Computed values

Crystal, Space group, Method, Result, experimental value
Pb2HgO2I2, C2/m, HSE, computed minimum direct energy gap 2.84 eV, -
N2SeS2O2, C2/c, HSE, computed minimum direct energy gap 2.36 eV; computed fundamental gap including spin–orbit effects 2.32 eV, -
CuInSnS4, Imma, HSE, computed minimum direct energy gap 1.52 eV; computed fundamental gap including spin–orbit effects 1.32 eV, "CuInSnS4 (I-4): band gap = 1.4 eV (nanostructure, UV-vis absorption); CuInSnS4 (alloy, Fd-3m): band gap = 1.52 eV (UV-vis-NIR spectroscopy)"
In2MgS2Te2, R-3m, HSE06+D3, computed minimum direct energy gap 2.39 eV; computed fundamental gap including spin–orbit effects 1.79 eV; density 4.92 g cm⁻³; ΔE vs. competing phases 61 meV/atom, -
InGa2N3, Cmc21, r2SCANh, computed minimum direct energy gap 2.10 eV; computed fundamental gap including spin–orbit effects 2.09 eV; density 6.56 g cm⁻³; ΔE vs. competing phases 12 meV/atom, -
As4MgSi2Zn, I-4, HSE, computed minimum direct energy gap 1.81 eV; computed fundamental gap including spin–orbit effects 1.75 eV, -
X2-scandium oxyorthosilicate, C2/c, HSE, computed minimum direct energy gap 6.45 eV; density 3.50 g cm⁻³; ΔE vs. competing phases 15 meV/atom, density = 3.49 g/cm³
stannite CdCu2GeTe4, -, HSE, computed minimum direct energy gap 0.74 eV, -